GGA-PBEsol run on PtNiSi2 (space group Pmc21), (010) surface, 17.6 Å film finished: WF = 4.68 eV
r2SCAN+D3(BJ) run on ordered AlSe₀.₅S₀.₅ (space group R3m), 2D sheet, 4L (remark: doubtful) finished: CBM depth below vacuum = 4.13 eV
r²SCAN run on ordered W₀.₅Mo₀.₅Se₂ (space group Pmma), 2D sheet, 2L finished: E_vac − E_VBM = 5.19 eV
PBE+D3(BJ) run on LuAl3O6 (space group R3), Hg substituting for Al (site 1 of 3), 1 in 12 (remark: doubtful: it includes the strain energy of another functional's geometry) finished: substitutional energy = 8.75 eV
GGA-PBEsol run on Ni₆In₂BiSb (space group P2), neutral In monovacancy (site 2 of 2), 30-atom simulation cell finished: mean outward displacement of first-shell atoms from the defect site = 0.079 Å, maximum change in position of a host atom = 0.792 Å
revTPSS run on ordered Li₂S₀.₅Se₀.₅ (space group R3̄m), (112̄0)-oriented surface, slab thickness = 10.4 Å finished: E_vac − E_VBM = 5.34 eV
GGA-PBEsol run on RuCo6 (space group C2/m), Al substituting for Co (next to 10 Co and 2 Ru), 16.7% Al (remark: doubtful) finished: total magnetization of the cell = 5.613 Bohr magnetons
PET-OMat-S (machine-learned potential) run on ordered CdS₀.₅Se₀.₅ (space group P4̄m2), neutral S-on-Se antisite, biaxially strained by +3% in the (001) plane, supercell of 32 atoms, pure-element chemical potentials finished: formation energy = -0.03 eV
PET-OMat-S (machine-learned potential) run on HfNiGe₂ (space group Pmn2₁) finished: mean atomic volume = 16.3 Å³ per atom
HSE06@PBE run on ordered SnS₁.₅Se₀.₅ (space group C2/m), 2D sheet, 1L nanosheet finished: theoretical band gap = 1.68 eV
r²SCAN run on GaAlPSb (space group R3m) finished: N(E) within ~0.4 eV of EF = 0.025 states/eV per atom
r²SCAN run on rutile TiO₂ (space group P4₂/mnm), (100)-oriented surface, slab thickness = 9.2 Å finished: E_vac − E_VBM = 8.03 eV; vs experiment: TiO2 (P42/mnm): ionisation energy 7.67 eV (single crystal, (110) face, UPS work function plus XPS valence-band edge)
GGA-PBEsol run on ordered W₀.₅Mo₀.₅Si₂ (space group Cmmm), (010)-oriented surface, slab thickness = 11.7 Å finished: average nearest-neighbour interatomic distance = 2.548 Å, film thickness t from the outermost nuclear positions = 10.24 Å, minimum distance between any two atoms = 2.507 Å
PBE+D3 run on 4H-SiC (space group P6₃mc), +1% biaxial strain in the (0001) plane finished: theoretical largest eigenvalue gap in the neighborhood of the Fermi level = 2.249 eV, theoretical ε(lowest unoccupied) − ε(highest occupied) = 2.249 eV; vs experiment: unstrained SiC (4H, P63mc): band gap 3.1 eV (298 K)
DFT-LDA run on ordered Sn₀.₂₅Si₀.₇₅O₂ (space group Cmmm), N substituting for O (next to 2 Si and 1 Sn), with 3.12% nitrogen finished: a = 5.994 Å, lattice constant b = 6.177 Å, c = 5.641 Å, ⟨d⟩ from the doped site to its 3 NNs = 1.851 Å, change in cell volume per atom = 0.467 %
vdW-DF run on LiAlH4 (space group Cmm2), neutral Al vacancy, under +0.75% of biaxial strain in the (110) plane, 48-atom cell finished: total magnetization of the cell = 3 Bohr magnetons, maximum local spin moment = 0.529 Bohr magnetons
GGA-PBEsol run on CoNi₃Si₄ (space group Pm), Al substituting for Ni (site 2 of 3), +2% biaxial strain in the (100) plane (indexed on the ordered cell), 16.7% Al doping finished: N(E) within ~0.4 eV of EF = 0.333 states/eV per atom
DFT-LDA run on ordered In₀.₅Ga₀.₅N (space group R3̄m), (101̄0)-oriented surface, slab thickness = 4.6 Å finished: WF = 5.31 eV
HSE06@PBE run on 1T-HfS₂ (space group P3̄m1), 2D sheet, 5L finished: theoretical band gap = 1.88 eV; vs experiment: bulk HfS2 (P-3m1): band gap 1.96 eV (indirect)
MACE-MPA-0 (machine-learned potential) run on Ba2YNbO6 (space group Fm-3m), (110) surface, 6.0 Å film finished: E_surf = 1.17 J/m²
GGA-PBE run on chalcopyrite CuGaSe₂, (110)-oriented surface, slab thickness = 8.0 Å finished: E_vac − E_VBM = 5.15 eV
r²SCAN run on B1 YSe, P substituting for Se, with 12.5% phosphorus finished: a = 5.757 Å, ⟨d⟩ from the doped site to its 6 NNs = 2.719 Å, change in cell volume per atom = -0.107 %
GGA-PBEsol run on SnSi₂CGe₂ (space group Imm2) finished: N(E) within ~0.2 eV of EF = 0.237 states/eV per atom
WC run on Ga₂AlN₂P (space group Cm), Zn substituting for Al (site 2 of 2), with 16.7% zinc (remark: doubtful: a missing or small moment may come from starting with too little spin, or none) finished: total magnetization of the cell = 0.000 Bohr magnetons, maximum local spin moment = 0.000 Bohr magnetons
GGA-PBEsol run on Li₂TiO₃ (space group C2/c) finished: mean high-frequency relative permittivity = 5.309, orientationally averaged refractive index in the long-wavelength limit = 2.304
PBE+D3(BJ) run on BaSeS₃ (space group P2₁/m), (001)-oriented surface, slab thickness = 20.4 Å finished: CBM depth below vacuum = 3.72 eV
GGA-PBEsol run on beta-brass (CuZn), Fe substituting for Cu, with 25% iron finished: N(E) within ~0.4 eV of EF = 0.338 states/eV per atom, spin polarization ratio near the Fermi energy = 16.84 %, total magnetization of the cell = 0.844 Bohr magnetons, maximum local spin moment = 1.196 Bohr magnetons
GGA-PBEsol run on K₂MgH₂F₂ (space group I4/mmm) finished: static dielectric constant κ = 7.0
GGA-PBEsol run on Si2N2O, (010) film, about 8 Å thick, with As for the outermost N finished: theoretical minimum direct band gap = 0.836 eV
mBJ run on corderoite (Hg₃S₂Cl₂) (space group I2₁3) finished: theoretical largest eigenvalue gap in the neighborhood of the Fermi level = 3.112 eV, theoretical ε(lowest unoccupied) − ε(highest occupied) = 3.112 eV; vs experiment: band gap 2.56 eV (indirect)
TPSS run on ZrSnS₄ (space group P2/m), 2D sheet, 1L nanosheet finished: E_vac − E_VBM = 6.62 eV
GGA-PBE run on Co₃Al₂Fe (space group P3̄m1) finished: net magnetic moment μ = 0.83 Bohr magnetons per atom